HgZnTe2 (space group Cm) / GGA-PBEsol / atomic volume 31.0 Å3/atom
elemental silicon (Si) (space group Ia-3) / GAM / atomic volume 17.9 Å3/atom [experimental value: volume = 18.26 Å³/atom (diffraction)]
YLuTa2O8 (space group C2) / HSE06 hybrid DFT / atomic volume 12.1 Å3/atom
half-Heusler TiPtGe, -3% equibiaxial strain in (110) / r2SCAN meta-GGA / atomic volume 16.9 Å3/atom
CsSnTeS2 (space group P1) / ωB97X / atomic volume 36.9 Å3/atom
La2I5Br (space group Amm2) / r2SCAN+D3(BJ) / atomic volume 38.5 Å3/atom
AgCuGa2 (space group I4/mmm) / GGA-PBEsol / atomic volume 15.0 Å3/atom
LaPdP (space group P63/mmc) / r2SCAN meta-GGA / atomic volume 21.1 Å3/atom
brownmillerite Sr2In2O5 (space group Ima2), uniaxial [001] strain of +2% / r2SCAN meta-GGA / atomic volume 15.7 Å3/atom [experimental value: unstrained Sr2In2O5 (Ima2): volume = 15.46 Å³/atom (diffraction)]
VRu2Hg (space group Fm-3m), under 10 GPa pressure / SCAN+rVV10 / atomic volume 14.2 Å3/atom
HgZn3S2Se2 (space group Pm), uniaxial [100] strain of +3% / Stillinger-Weber (force field) / atomic volume 22.8 Å3/atom
YPd5Ge (space group P4/mmm) / r2SCAN meta-GGA / atomic volume 16.8 Å3/atom
Hg4SSe2Te (space group Pmm2) / GGA-PBEsol / atomic volume 29.2 Å3/atom
Pd6Pt2Ag (space group Immm) / EAM (force field) / atomic volume 14.8 Å3/atom
Pd5Ge (space group C2/m) / GGA-PBEsol / atomic volume 14.6 Å3/atom
K2PtP2 (space group Cmcm) / GGA-PBEsol / atomic volume 25.8 Å3/atom
WMoRh2 (space group I4/mmm) / r2SCAN meta-GGA / atomic volume 14.6 Å3/atom
ZrSe (space group P63mc) / r2SCAN meta-GGA / atomic volume 24.2 Å3/atom
SnGe2C (space group Pmm2) / r2SCAN meta-GGA / atomic volume 19.1 Å3/atom
MgHgS2 (space group R-3m) / DFT-LDA / atomic volume 22.9 Å3/atom
FeNi2Te4 (space group C2/m) / r2SCAN+rVV10 / atomic volume 19.6 Å3/atom
Hf2LiGa (space group Fm-3m) / DFT-LDA / atomic volume 16.9 Å3/atom
α-rhombohedral elemental boron / r2SCAN+D4 / atomic volume 7.2 Å3/atom [experimental value: volume = 7.32 Å³/atom (diffraction)]
silver aluminum disulfide (AgAlS2) (space group P-4m2) / r2SCAN+SOC / atomic volume 21.2 Å3/atom [experimental value: AgAlS2 (P3m1): volume = 18.14 Å³/atom (diffraction)]